DFT results

When CaSi2 (I41/amd) is measured, the density is 2.58 g/cm³ (α-ThSi2 type, high-pressure high-temperature synthesised form, X-ray diffraction) and a = 4.283, c = 13.52 Å. Within DFT (PBE), alpha-ThSi2-type CaSi₂ is found to have a ρ_calc of 2.566 g cm⁻³, a mean NN distance of 2.569 angstrom, a unit-cell edge length a of 4.291 angstrom, a c-axis lattice parameter of 13.53 angstrom and a mean Ca-site bond distance (CN = 12) of 3.195 angstrom. cotunnite-type SrH₂ (No. 62) was studied in HSE06@PBE, where its calculated Eg^dir equals 4.957 eV. Within PBE+D3(BJ), HfZrS₂Se₂ (No. 156) (+2.4% biaxial strain in the (0001) plane) is found to have a unit-cell edge length a of 3.759 angstrom, a c-axis lattice parameter of 11.68 angstrom, a ρ_calc of 5.715 g cm⁻³, a mean NN distance of 2.607 angstrom, a minimum distance from Zr to its nearest neighbors of 2.566 angstrom and a longest center-to-vertex distance in the Zr coordination polyhedron of 2.707 angstrom. Within DFT (PBE), hexagonal LaCl3 (P63/m) (-2.4% biaxial strain in the (0001) plane, other dimensions held) is found to have a mean NN distance of 2.932 angstrom, a minimum distance from Cl to its nearest neighbors of 2.932 angstrom and a longest center-to-vertex distance in the Cl coordination polyhedron of 3.421 angstrom. Si₃CSn₂ (No. 156) was studied in DFT (PBEsol), where its volume per atom equals 20.7 Å³ per atom. Within DFT (PBE), Sr₂NiTeO₆ (No. 87) (+0.5% uniaxial strain along [001]) (remark: not the ground state) is found to have a net magnetization of 0.20 μB per atom. Mn₆O₅F₇ (No. 5) was studied in r2SCAN meta-GGA, where its net magnetization equals 1.39 μB per atom. PbSiGe₂ (No. 156) (-3% biaxial strain in the (11-20) plane, other dimensions held) was studied in DFT (PBE), where its electronic DOS in a window of about ±0.2 eV centered on the Fermi energy equals 0.177 states/eV per atom, its E(ε) − E(0) equals 19.13 meV per atom and its mean in-plane stress (negative in compression) equals -3.979 GPa. the molybdenum oxide MoO₃ (No. 63) (-2.4% uniaxial strain along [001]) was studied in rev-vdW-DF2, where its E(ε) − E(0) equals 5.719 meV per atom and its uniaxial tensile stress (negative in compression) equals -5.844 GPa. Within DFT (PBE), Hf3Si3N8 (P-6) is found to have a directionally averaged hole effective mass (harmonic mean) of 2.957 mₑ, a polycrystalline shear modulus in the Voigt-Reuss-Hill approximation of 43.98 GPa, a Young's modulus (Voigt–Reuss–Hill average) of 120.8 GPa, a single-crystal elastic constant C11 of 222.7 GPa and a single-crystal elastic constant C12 of 151.3 GPa. Within SevenNet-l3i5+D3(BJ) (machine-learned potential), Al₄As₃P (No. 156) is found to have a formation energy per atom of -0.47 eV per atom. Within MACE-MPA-0 (machine-learned potential), SnVGe2 (P-4m2) is found to have a formation energy per atom of 0.50 eV per atom.